## Sn2Cr4CN (space group No. 164)
PET-OMat-S (machine-learned potential) results
GH: 49.70 GPa
Young's modulus E in the Hill approximation: 130.2 GPa
single-crystal elastic constant C11: 186.3 GPa
single-crystal elastic constant C12: 90.83 GPa
single-crystal elastic constant C13: 70.21 GPa
single-crystal elastic constant C33: 194.3 GPa

## InGa3As4 (space group P3m1)
PBE results
remark: doubtful
GH: 31.87 GPa
Young's modulus E in the Hill approximation: 80.42 GPa
single-crystal elastic constant C11: 99.20 GPa
single-crystal elastic constant C12: 41.11 GPa
single-crystal elastic constant C13: 24.66 GPa
single-crystal elastic constant C33: 127.1 GPa

## MgMnS2 (space group P-4m2)
PET-OMat-S (machine-learned potential) results
GH: 18.69 GPa
Young's modulus E in the Hill approximation: 50.62 GPa
highest Gamma-point phonon wavenumber of the calculated cell: 329.9 cm⁻¹
Poisson's ratio (Voigt–Reuss–Hill average): 0.354
longitudinal sound speed in the polycrystalline material: 5.592 km s⁻¹
vt (polycrystal): 2.659 km s⁻¹

## BiSb3S6 (space group No. 160)
SevenNet-l3i5+D3(BJ) (machine-learned potential) results
GH: 21.09 GPa
Young's modulus E in the Hill approximation: 54.92 GPa
single-crystal elastic constant C11: 86.46 GPa
single-crystal elastic constant C12: 36.54 GPa
single-crystal elastic constant C13: 34.05 GPa
single-crystal elastic constant C33: 50.35 GPa

## CuZrTa (space group No. 107)
MACE-MPA-0 (machine-learned potential) results
GH: 30.53 GPa
Young's modulus E in the Hill approximation: 84.50 GPa
single-crystal elastic constant C11: 166.9 GPa
single-crystal elastic constant C12: 83.81 GPa
single-crystal elastic constant C13: 111.7 GPa
single-crystal elastic constant C33: 143.7 GPa

## HgZnS2 (space group R3m), on the lattice of CdZnS2
PBEsol results
GH: 21.88 GPa
Young's modulus E in the Hill approximation: 59.52 GPa
single-crystal elastic constant C11: 100.4 GPa
single-crystal elastic constant C12: 51.95 GPa
single-crystal elastic constant C13: 53.21 GPa

## beta-Si3N4, initial structure: P63
PBE results
GH: 120.7 GPa
Young's modulus E in the Hill approximation: 309.1 GPa
single-crystal elastic constant C11: 403.9 GPa
single-crystal elastic constant C12: 181.8 GPa
single-crystal elastic constant C13: 104.7 GPa
lab value: shear modulus = 120 GPa (β, ceramic, sintered with 2 wt% Al2O3 and 6 wt% Y2O3, over 99.5% dense), Young's modulus = 304 GPa (β, ceramic, sintered), C11 = 438 GPa (β, gas-pressure sintered polycrystal, single-crystal constants derived from X-ray elastic constants via Kröner model, X-ray diffraction), C12 = 195 GPa (single crystal, Brillouin scattering), C13 = 120 GPa (β)

## Bi2Sb2Se3Te3 (space group No. 8)
PET-OMat-S+D3(BJ) (machine-learned potential) results
GH: 17.21 GPa
Young's modulus E in the Hill approximation: 43.87 GPa
Poisson's ratio (Voigt–Reuss–Hill average): 0.274